First-principles data

| compound | symmetry | theory | computed Eg [eV] | experimental value |
|---|---|---|---|---|
| vacancy-ordered double perovskite Cs2ZrBr6 | Fm-3m | DFT (PBEsol) | 2.7 | Cs2ZrBr6 (Fm-3m): optical gap 3.76 eV (nanostructure, UV-visible absorption onset) |